DFT results

hexagonal La2O2S in P-3m1
functional: DFT-PBE
lowest optical phonon at the zone centre (negative if imaginary): 100.0 cm⁻¹
mean electronic relative permittivity: 5.234
expt.: electronic permittivity 4.67

AlRu2Mo in Fm-3m, no. 225
functional: r2SCAN+rVV10
lowest optical phonon at the zone centre (negative if imaginary): 153.2 cm⁻¹

AlIn3P4 in P-43m
functional: DFT-PBEsol
lowest optical phonon at the zone centre (negative if imaginary): 64.08 cm⁻¹

Ruddlesden-Popper distrontium stannate in I4/mmm, no. 139, (100)-plane biaxial strain: +1.2%
functional: rigid-ion Morse (force field)
lowest optical phonon at the zone centre (negative if imaginary): 85.25 cm⁻¹

Li6S2HI in C2, no. 5
functional: DFT-PBEsol
lowest optical phonon at the zone centre (negative if imaginary): 36.19 cm⁻¹

PtHfSe4 in P2/m, no. 10
functional: PET-OMAD-S+D3(BJ) (machine-learned potential)
lowest optical phonon at the zone centre (negative if imaginary): -74.07 cm⁻¹

zinc-blende gallium bismide in F-43m, no. 216, (110)-plane biaxial strain: -1%
functional: DFT-PBE
lowest optical phonon at the zone centre (negative if imaginary): 170.5 cm⁻¹

AgIn in C2/m, -1.5% biaxial strain in the (001) plane
functional: DFT (r2SCAN)
lowest optical phonon at the zone centre (negative if imaginary): 54.61 cm⁻¹